DFT results

MoCoAl10 [R-3]
functional: PBEsol
unit-cell edge length a: 4.881 angstrom
c: 25.86 angstrom
density: 3.966 g/cm³
mean nearest-neighbour (NN) spacing: 2.660 angstrom
d_min(Mo–first shell): 2.713 angstrom
longest Mo–neighbour distance in the first coordination sphere: 2.818 angstrom

ordered GeS0.5Se0.5 [R-3m]
functional: PBEsol
formation energy per atom: -0.27 eV per atom

ZrN [P63/mmc], +1.5% uniaxial strain along [11-20], other dimensions held
functional: LDA
remark: doubtful
average electron speed at the Fermi level: 4.701 10⁵ m/s

RuV2NbO8 [Cmmm]
functional: revPBE
remark: doubtful: it includes the strain energy of another functional's geometry
formation energy per atom: -2.00 eV per atom

CuPt-ordered GaAs0.5Sb0.5 [R3m]
functional: LDA
mean nearest-neighbour (NN) spacing: 2.487 angstrom
unit-cell edge length a: 4.133 angstrom
c: 20.26 angstrom
average distance from the Ga site to its 4 nearest neighbors: 2.533 angstrom

ZrHfSiGe [Pmm2], on the lattice of ZrTiSiGe
functional: PBE
density of states within about 0.2 eV of the Fermi energy: 0.399 states/eV per atom

IrCo5 [C2/m], +1.5% uniaxial strain along [100], other dimensions held
functional: PBEsol
mean nearest-neighbour (NN) spacing: 2.450 angstrom
d_min(Ir–first shell): 2.537 angstrom
longest Ir–neighbour distance in the first coordination sphere: 2.553 angstrom

Sr2ScNbO6 [I4/mmm]
functional: SevenNet-l3i5+D3(BJ) (machine-learned potential)
formation energy per atom: -3.14 eV per atom

CuAl2-type Zr2Rh
functional: PBEsol+SOC
density of states within about 0.2 eV of the Fermi energy: 1.376 states/eV per atom

Y2Sc2AlInN6 [P2/m], -4.5% biaxial strain in the (001) plane
functional: B3LYP
calculated lowest direct bandgap: 2.189 eV

ScTeCl, 2D sheet
functional: HSE06
ionization potential: 7.56 eV

SnZnO2 [P4mm]
functional: PBE+D3(BJ)
C44: -3.12 GPa

TiBiO3 [Pm-3m]
functional: PBEsol
volume: 12.1 A^3/atom

Ge2Sb2SeTe4 [Cm]
functional: HSE06
calculated band-gap energy: 0.15 eV
measured: Ge2Sb2SeTe4 (alloy, R-3m): band gap 0.59 eV (film, FTIR reflectance and ellipsometry)

W3MoSe6Te2 [Pmm2]
functional: PBE+D3(BJ)
remark: doubtful: the k-points may have missed a band edge, or a crossing of bands
effective mass of electrons: 0.63 m₀

BaFeSTe [Pmm2]
functional: PBEsol
volume: 25.6 A^3/atom

CsCl-type CdAg
functional: PBEsol+U
volume: 18.2 A^3/atom
measured: volume 18.46 Å³/atom (diffraction)

Pt5InP [P4/mmm], +1.5% biaxial strain in the (001) plane
functional: PBEsol
unit-cell edge length a: 4.010 angstrom
c: 6.882 angstrom
density: 16.83 g/cm³
mean nearest-neighbour (NN) spacing: 2.560 angstrom
d_min(In–first shell): 2.835 angstrom
longest In–neighbour distance in the first coordination sphere: 2.855 angstrom
measured: unstrained Pt5InP (tetragonal 1-5-1 layered structure, P4/mmm): a = 3.947, c = 6.974 Å (300 K, synchrotron powder XRD)

ordered Hf0.5Zr0.5O2 [P-4m2]
functional: PBE
remark: doubtful
hole eff. mass (directional harmonic avg.): 1.269 m₀

Sr3Fe2O5Br2 [I4/mmm], +1.5% uniaxial strain along [001]
functional: PBE+D3(BJ)
unit-cell edge length a: 3.918 angstrom
c: 25.94 angstrom
density: 5.125 g/cm³
mean nearest-neighbour (NN) spacing: 2.307 angstrom
d_min(Sr–first shell): 2.539 angstrom
longest Sr–neighbour distance in the first coordination sphere: 2.874 angstrom
measured: unstrained Sr3Fe2O5Br2 (I4/mmm): a = 3.955, c = 25.415 Å (diffraction)

ordered Sn0.2Si0.8C [I-4m2]
functional: GFN1-xTB (tight binding)
C13: 134.3 GPa
C33: 298.3 GPa
C44: 142.0 GPa

K4SnO4 [P-1]
functional: PBE
formation energy per atom: -1.53 eV per atom

ω-Ti
functional: r²SCAN
remark: without LO-TO splitting
ω_max(Γ): 235 cm^-1

HfMo2N3 [P63/mmc], +1% biaxial strain in the (11-20) plane
functional: PBEsol
volume: 10.5 A^3/atom

Ca2ZrTiO6 [P4/mmm]
functional: PBEsol
formation energy per atom: -3.18 eV per atom

HfSnO4 [P-4m2]
functional: LDA
volume: 10.9 A^3/atom

Sc2GaAlO6 [P-6m2], -1.5% biaxial strain in the (10-10) plane
functional: PBEsol
volume: 10.5 A^3/atom

TaNb3As2P2 [Cm], -2% biaxial strain in the (001) plane
functional: PBEsol
density of states within about 0.2 eV of the Fermi energy: 0.157 states/eV per atom
E_strain: 12.44 meV per atom
avg. in-plane stress (+ = tension): -6.079 GPa

wolframite-type ScTaO4 [P2/c], +3% uniaxial strain along [001]
functional: SevenNet-l3i5 (machine-learned potential)
volume: 12.1 A^3/atom

ordered Ga0.5Al0.5N [P3m1], +2% biaxial strain in the (0001) plane
functional: PBE
volume: 11.6 A^3/atom

sc As
functional: WC
density of states within about 0.2 eV of the Fermi energy: 0.441 states/eV per atom
average electron speed at the Fermi level: 15.84 10⁵ m/s
Hill-averaged shear modulus GH: 41.41 GPa
Young's modulus (Voigt–Reuss–Hill average): 107.1 GPa
C11: 195.3 GPa
C12: 31.57 GPa
measured: As (R-3m): Young's modulus 39 GPa

ordered Si0.5Ge0.5 [P63mc]
functional: GW (G0W0 from PBE)
remark: doubtful: the step to a band edge, which was taken from another method's bands, may not hold here
calculated lowest direct bandgap: 0.957 eV